Simulation summary

C$_{16}$H$_{4}$Cl$_{4}$N$_{4}$ in P$\bar{1}$, #2 | r2SCAN+D3(BJ) | longest distance from H to its first shell of neighbours 1.082 Å
Ga$_{7}$AlAs$_{2}$Sb$_{6}$ in Pm, #6, +2.4% biaxial strain parallel to (001) | HSE06 | calculated band gap 0.19 eV
YScIn2N4 in R3m | TM | calculated smallest direct gap 1.245 eV
tetragonal SiS$_{2}$ | HSE06 | calculated band gap 4.28 eV
ZnWO4 in Pnc2 | WC (remark: doubtful: it includes the strain energy of another functional's geometry) | energy relative to the P2/c order 59.63 meV/atom
VSn$_{2}$PtS$_{8}$ in P2/m, #10, -2.4% uniaxial strain parallel to [100] | vdW-DF-cx | magnetic moment 0.08 μB/atom
Sr$_{2}$CaGa$_{2}$As$_{4}$ in C2/m, #12, -1.2% biaxial strain parallel to (001) | r2SCAN | longest distance from Ca to its first shell of neighbours 3.330 Å | strain normal to the (001) plane 0.719 %
Pd3Co4Ru in Cm | PET-OMat-S (machine-learned potential) | lowest optical phonon at the zone centre (negative if imaginary) 56.63 cm⁻¹
YGa$_{2}$AlN$_{4}$ in C2/m, #12 | PET-OMat-S (machine-learned potential) (remark: without LO-TO splitting) | highest zone-center phonon 661 cm-1
AuSb$_{3}$O$_{6}$ in P2/m, #10, at 10 GPa | r2SCAN | volume 13.6 Å³/atom
BaCu$_{2}$Se$_{2}$ in Pnma, #62, -1.2% biaxial strain parallel to (001) | M06-HF | calculated band gap 6.86 eV [measured: unstrained BaCu2Se2 (Pnma): band gap = 1.63 eV (diffuse reflectance)]
Zn$_{4}$SSe$_{2}$Te in I$\bar{4}$2m, #121 | HSE06 | volume 23.6 Å³/atom
CaTcF6 in P312 | WC (remark: doubtful: the average over energy may be far from the value at the Fermi level itself, and can even change the other way) | density of states within about 0.2 eV of the Fermi level 2.011 states/eV per atom
SbIn3Te6 in P21/m | vdW-DF-cx | electron effective mass 0.26 m_e
Mn$_{3}$B$_{4}$ in Immm, #71 | MACE-MPA-0 (machine-learned potential) | formation energy -0.49 eV/atom [measured: formation enthalpy = -236.4 kJ/mol, or -0.35 eV/atom (orthorhombic, 298 K)]
Sr3WS6 in C2/m | r2SCAN | onset of strong absorption (10 per μm) 1.030 eV | reflectance at 589 nm 31.63 % | refractive index at 589 nm 1.898 | extinction coefficient at 589 nm 1.645 | refractive index at 193 nm 2.408 | extinction coefficient at 193 nm 1.585
Mg2Ge2P3As in Pm, P1 order with 58% unlike pairs | LDA (remark: doubtful: it includes the strain energy of another functional's geometry) | energy relative to the C2 order 74.49 meV/atom
Ca$_{6}$Cd$_{2}$N in Fm$\bar{3}$m, #225, (111) in-plane biaxial strain of +1%, no out-of-plane cell relaxation | PBEsol+D3(BJ) | density of states within about 0.2 eV of the Fermi level 0.830 states/eV per atom
C$_{3}$H$_{9}$ClSn in P2$_{1}$/m, #11, at 2 GPa | HSE06+D3 | calculated smallest direct gap 6.271 eV
In2AlP2As in Cm, on the lattice of In2GaP2As | PBEsol | hole mass (harmonic mean over directions) 0.168 m_e
TlAlF6 in R-3 | HSE06 | calculated band gap 5.49 eV
Gd$_{2}$CuO$_{4}$ in I4/mmm, #139, under uniaxial strain of -2.4% in the [100] direction, other dimensions fixed | PBEsol | magnetic moment 2.00 μB/atom
NaSrSbCl6 in P312 | BLYP | bulk modulus 22 GPa
Pd$_{3}$TaTeSe$_{7}$ in Pm, #6 | HISS | calculated band gap 0.00 eV
ScGaMgO$_{4}$ in R3m, #160 | LDA | hole mass (harmonic mean over directions) 1.411 m_e
Sr3MgFe2O9 in P-3m1 | HSE06 | calculated band gap 1.19 eV
LiGaTe$_{2}$ in I4/mcm, #140 | HSE06 | calculated band gap 0.69 eV [measured: LiGaTe2 (chalcopyrite, I-42d): band gap = 2.31 eV]
Pb$_{5}$Sn$_{2}$S$_{7}$ in C2/m, #12, at 2 GPa | r2SCAN | lattice constant a 13.12 Å | lattice constant b 5.871 Å | lattice constant c 9.276 Å | density 7.036 g/cm³ | mean distance to the nearest neighbour 2.897 Å
Cd$_{3}$In in Pm$\bar{3}$m, #221, +2.4% biaxial strain parallel to (001) | PBEsol+D3(BJ) | density of states within about 0.2 eV of the Fermi level 0.373 states/eV per atom | mean Fermi velocity 13.10 10⁵ m/s
CaMnCl4 in P2/m | r2SCAN | largest spin moment on one atom 4.540 μB
AgNCO in R3m, #160 | GW (G0W0 from r2SCAN) | calculated band gap 3.94 eV
BaPbTi2O6 in Amm2 | HSE03 | calculated smallest direct gap 3.526 eV